Benchmark for RbZn4As3 (P4/mmm)

Lattice constant a
- calculated, DFT-PBEsol: 4.129 Å
- calculated, DFT-PBE: 4.216 Å
- calculated, DFT-r2SCAN: 4.15 Å
- calculated, DFT-HSE06: 4.18 Å
- expt.: 4.171 Å (200 K, diffraction)

Volume
- calculated, DFT-r2SCAN: 22.42 Å³/atom
- calculated, TPSS: 22.02 Å³/atom
- calculated, DFT-PBE: 23.26 Å³/atom
- calculated, r2SCAN+rVV10: 21.9 Å³/atom
- calculated, MACE-MPA-0 (machine-learned potential): 23.48 Å³/atom
- calculated, PBEsol+D3(BJ): 20.55 Å³/atom
- calculated, CHGNet 0.3.0+D3(BJ) (machine-learned potential): 21.53 Å³/atom
- calculated, DFT (LDA): 20.74 Å³/atom
- calculated, PET-OMat-S (machine-learned potential): 23.48 Å³/atom
- calculated, PET-OMAD-S (machine-learned potential): 21.73 Å³/atom
- calculated, DFT-HSE06: 22.88 Å³/atom
- calculated, optB88-vdW: 23.24 Å³/atom
- calculated, DFT-PBEsol: 21.81 Å³/atom
- calculated, rev-vdW-DF2: 22.89 Å³/atom
- expt.: 22.52 Å³/atom (200 K, diffraction)

Band gap
- calculated, DFT-r2SCAN: 0.30 eV
- calculated, r2SCAN+rVV10: 0.31 eV
- calculated, PBEsol+D3(BJ): 0.00 eV
- calculated, B1WC: 0.77 eV
- calculated, PW91: 0.00 eV
- calculated, PBE0: 1.24 eV
- calculated, revPBE+D3(BJ): 0.00 eV
- calculated, DFT-PBE: 0.00 eV
- calculated, optB88-vdW: 0.00 eV
- calculated, SCAN: 0.17 eV
- calculated, DFT-HSE06: 0.69 eV
- calculated, DFT (LDA): 0.00 eV
- calculated, rev-vdW-DF2: 0.00 eV
- calculated, DFT-PBEsol: 0.00 eV
- expt.: 0.58 eV (polycrystal, Arrhenius fit of intrinsic resistivity above 595 K)